DFT results

* Ga3P2Sb in I-4m2, -4.5% biaxial strain in the (110) plane, other dimensions held: PBEsol calculated band gap Eg 0.29 eV; vs experimental value: Ga3P2Sb (alloy, F-43m): band gap = 1.7 eV (film, spectroscopic ellipsometry)